When a tetragonal AuRbC2(110) slab (P4/mmm, no. 123) (6.3 Å slab) is calculated with SCAN, the IP is 5.01 eV.
Measurements on Ta2SrO6 (orthorhombic, Pnma) find a band gap of 4.4 eV. When trigonal Ta2SrO6 (P-31m, no. 162) is calculated with hybrid DFT (HSE06), the computed minimum direct band gap is 6.102 eV.
When V_Bi (q = 0) (site 1 of 2) in tetragonal Bi5Ca8S (I-4, no. 82) (cell size N_atoms = 28) is calculated with hybrid DFT (HSE06) (remark: doubtful: the average over energy may be far from the value at the Fermi level itself, and can even change the other way), the near-Fermi-level density of states (DOS, window half-width ≈ 0.4 eV) is 0.100 states/eV per atom.
When Zr_Cu (site 2 of 2) in kesterite-type SnZnCu2Se4 (1 of 10 replaced) is calculated with GAM (remark: doubtful), the energy of substitution is 0.00 eV.
We ran GW (G0W0 from r2SCAN) on V_Ga (q = 0) in tetragonal NbGaO4 (I41md, no. 109) (cell size N_atoms = 36) and found that its computed E_LUMO − E_HOMO is 1.346 eV.
When Sc_Ba (q = 0) (site 2 of 2) in trigonal Bi2ScBa3O9 (P-3m1, no. 164) (relative to the pure elements, supercell of 30 atoms) is calculated with DFT (r2SCAN), the E_form is 0.80 eV.
When triclinic Au2SeCl2 (P-1, no. 2) is calculated with hybrid DFT (HSE06), the effective mass of electrons is 0.56 mₑ.
When a monoclinic ZrCr2S4(001) slab (C2/m, no. 12) (10.8 Å slab) is calculated with DFT (r2SCAN), the near-Fermi-level density of states (DOS, window half-width ≈ 0.2 eV) is 0.450 states/eV per atom, the spin polarisation near the Fermi level is 44.19 % and the maximum site-projected spin moment is 3.190 μ_B.
When the (100) surface of W7Ag (Cmmm) (7.9 Å film) is calculated with hybrid DFT (HSE06) (remark: doubtful: it includes the strain energy of another functional's geometry), the surface formation energy is 3.63 J/m².
When bcc Ta is calculated with r2SCAN+rVV10, the near-Fermi-level density of states (DOS, window half-width ≈ 0.4 eV) is 1.263 states/eV per atom.
When a sheet of rhombohedral HgCa2I4 (R-3m, no. 166) (2 ML) is calculated with SCAN+rVV10, the IP is 6.52 eV.
Experiment gives SrGe2 (P-3m1) a volume of 25.11 Å³/atom (diffraction). We ran PET-OMAD-S (machine-learned potential) on rhombohedral SrGe2 (R-3m, no. 166) and found that its volume per atom is 25.3 A^3/atom.
When a (010) film of Y2GeAs (about 11 Å thick (on the ordered crystal's own axes)) is calculated with hybrid DFT (HSE06), the computed electronic band gap is 0.00 eV.
When a tetragonal CuPd7As2(100) slab (I4/mmm, no. 139) (5.9 Å slab) is calculated with PET-OMAD-S (machine-learned potential), the surface formation energy is 1.31 J/m².
We ran r2SCAN+D3(BJ) on He_i (q = 0) in orthorhombic ZrIBr2 (Cmcm, no. 63) (cell size N_atoms = 32) (remark: doubtful: the cells may differ in a second way, such as a distortion that only some of them made, so their differences needn't come from the stated change) and found that its near-Fermi-level density of states (DOS, window half-width ≈ 0.4 eV) is 0.505 states/eV per atom.
When CuTeSe (P213) is calculated with DFT-PBEsol, the enthalpy of formation is -0.07 eV per atom.
When Pt_Pd in tetragonal PdMnNb2 (P4/mmm, no. 123) (1 of 8 replaced) is calculated with DFT-PBEsol, the near-Fermi-level density of states (DOS, window half-width ≈ 0.4 eV) is 0.836 states/eV per atom.
When rhombohedral Mg4RbSb3 (R-3m, no. 166) is calculated with LAK, the computed width of the largest electronic gap close to E_F is 1.083 eV and the computed E_LUMO − E_HOMO is 1.083 eV.
When a hexagonal Cu4Ti3Si2(10-10) slab (P-62m, no. 189) (20.9 Å slab) is calculated with DFT (r2SCAN), the computed electronic band gap is 0.00 eV.
We ran hybrid DFT (HSE06) on a (111) film of GaMg3 (ca. 12 Å thick) (remark: doubtful) and found that its near-Fermi-level density of states (DOS, window half-width ≈ 0.2 eV) is 0.336 states/eV per atom.
When BaCa2Au2 (Cmc21) is calculated with DFT-PBEsol, the near-Fermi-level density of states (DOS, window half-width ≈ 0.4 eV) is 0.722 states/eV per atom.
When Fe_V in corundum-type V2O3 (R-3c, no. 167) (1 of 16 replaced) is calculated with r2SCAN+rVV10 (remark: doubtful: it includes the strain energy of another functional's geometry), the energy of substitution is 2.65 eV.
We ran r2SCAN+rVV10 on V_Ta (q = 0) (site 1 of 3) in orthorhombic CrTa5 (Cmmm, no. 65) (cell size N_atoms = 24) and found that its near-Fermi-level density of states (DOS, window half-width ≈ 0.4 eV) is 1.155 states/eV per atom.
When an orthorhombic InAg3(001) slab (Pmmn, no. 59) (5.1 Å slab) is calculated with DFT (r2SCAN), the E_vac − E_F is 4.34 eV.
When Cr substituting for Si in MgSiO3 post-perovskite (Cmcm) (1 in 12) is calculated with hybrid DFT (HSE06), the energy of substitution is 2.60 eV.
We ran hybrid DFT (HSE06) on monoclinic FeSeS (P21/c, no. 14) and found that its lattice parameter a is 5.778 Å, its unit-cell parameter b is 5.599 Å, its unit-cell parameter c is 5.774 Å, its mass density is 6.151 g/cm3, its mean nearest-neighbor separation is 2.271 Å and its ∠(a, c) of the conventional cell is 105.3 degrees.
When monoclinic RuCuAg2Co2 (C2/m, no. 12) is calculated with DFT (r2SCAN), the computed electronic band gap is 0.00 eV.
When trigonal Pt3SnS4Se4 (P-3m1, no. 164) is calculated with DD-RSH-CAM, the computed width of the largest electronic gap close to E_F is 0.782 eV and the computed E_LUMO − E_HOMO is 0.782 eV.
When a tetragonal SnZnAu2Sr(100) slab (I-4m2, no. 119) (4.4 Å slab) is calculated with DFT (r2SCAN), the E_vac − E_F is 3.68 eV.
We ran PET-OMat-S (machine-learned potential) on a neutral Pt-on-Te antisite in PtSeTe (P21/m) (24-atom cell, from the pure elements) and found that its E_form is 1.51 eV.
Measurements on BaMn2Bi2 (I4/mmm) find an ordered moment of 3.83 μB (for Mn, at 4 K, by neutron diffraction, on a single crystal). When BaMn2Bi2 (I4/mmm) is calculated with hybrid DFT (HSE06) (remark: not the ground state), the near-Fermi-level density of states (DOS, window half-width ≈ 0.2 eV) is 0.307 states/eV per atom, the spin polarisation near the Fermi level is -17.19 % and the maximum site-projected spin moment is 4.511 μ_B.
We ran r2SCAN+rVV10 on a monoclinic AlGa2ScO6(001) slab (C2/c, no. 15) (5.2 Å slab) and found that its computed electronic band gap is 3.29 eV.